Simulation summary

DFT (LDA) run on rhombohedral AlGaO₃ [R3c], uniaxially strained by +0.5% along [0001] finished: V/N = 8.9 Å³ per atom
PET-OMAD-S (machine-learned potential) run on orthorhombic TeSnO₄ [Cmmm] finished: V/N = 13.5 Å³ per atom
DFT-PBE run on Sn3Ge2 [P4/mbm], -0.5% uniaxial strain along [110] finished: V/N = 24.5 Å³ per atom
SevenNet-l3i5 (machine-learned potential) run on orthorhombic ordered In₀.₇₅Al₀.₂₅As [Pmm2] finished: V/N = 28.1 Å³ per atom
DFT-r2SCAN run on monoclinic ScTaO₄ (scandium tantalate) [Pc], +2% equibiaxial strain in (010) finished: V/N = 11.2 Å³ per atom
DFT-PBE run on MoCrNi2 [P4/mmm], +1.2% biaxial strain in the (001) plane (remark: doubtful) finished: V/N = 12.3 Å³ per atom
DFT-PBEsol run on monoclinic TaWVP₃ [Cm] finished: V/N = 14.3 Å³ per atom
vdW-DF-cx run on B2 MnZn [Pm-3m] finished: V/N = 13.1 Å³ per atom; vs lab value: volume 14.47 Å³/atom (diffraction)
SevenNet-l3i5 (machine-learned potential) run on tetragonal ordered Mg₂Si₀.₅Ge₀.₅ [P4/mmm] finished: V/N = 21.7 Å³ per atom
DFT-PBE run on V2O5 [I4/mmm] finished: V/N = 15.6 Å³ per atom; vs lab value: V2O5 (Pmmn): volume 12.91 Å³/atom (diffraction)
DFT-PBEsol run on tetragonal ordered Sn₀.₅Si₀.₅O₂ [I4̄] finished: V/N = 17.7 Å³ per atom
DFT-PBE run on cubic Sr₄As₃ [I4̄3d] finished: V/N = 30.8 Å³ per atom; vs lab value: Sr4As3 (Pbam): volume 30.46 Å³/atom (diffraction)
GFN1-xTB (tight binding) run on hexagonal ordered W₀.₅Mo₀.₅S₂ [P6̄m2], external pressure of 1 GPa finished: V/N = 17.0 Å³ per atom
DFT-r2SCAN run on cubic mercuric telluride [F4̄3m] finished: V/N = 35.5 Å³ per atom; vs lab value: volume 33.85 Å³/atom (diffraction)
DFT-r2SCAN run on tetragonal hafnia, external pressure of 9 GPa finished: V/N = 10.5 Å³ per atom; vs lab value: HfO2 (P21/c) at ambient pressure: volume 11.53 Å³/atom (diffraction)
PET-OMat-S (machine-learned potential) run on tetragonal ordered PbZr₀.₅Ti₀.₅O₃ [P4/mmm], external pressure of 2.5 GPa finished: V/N = 13.4 Å³ per atom
PET-OMat-S (machine-learned potential) run on Ti6SeS5 [P-6m2], -0.75% biaxial strain in the (0001) plane finished: V/N = 15.0 Å³ per atom
revPBE run on monoclinic TiPtCo₂Si₄ [Pm], external pressure of 10 GPa finished: V/N = 13.3 Å³ per atom
PET-MAD-S 1.6 (machine-learned potential) run on hexagonal Li₂AgNbO₄ [P6̄m2] finished: V/N = 13.0 Å³ per atom
DFT-r2SCAN run on SnHgSeTe [Pmm2], -2% uniaxial strain along [001] finished: V/N = 28.8 Å³ per atom
DFT-PBE run on orthorhombic MnNiP [Pnma] finished: V/N = 11.3 Å³ per atom
DFT-PBEsol run on Pb2SSe [C2/m] finished: V/N = 26.9 Å³ per atom
MACE-MPA-0 (machine-learned potential) run on rhombohedral ordered Ga₀.₅Al₀.₅P [R3m], external pressure of 0.5 GPa finished: V/N = 20.7 Å³ per atom
DFT (LDA) run on wurtzite zinc sulphide [P6₃mc], uniaxially strained by +2.25% along [0001] finished: V/N = 18.7 Å³ per atom; vs lab value: unstrained ZnS (P63mc): volume 19.81 Å³/atom (diffraction)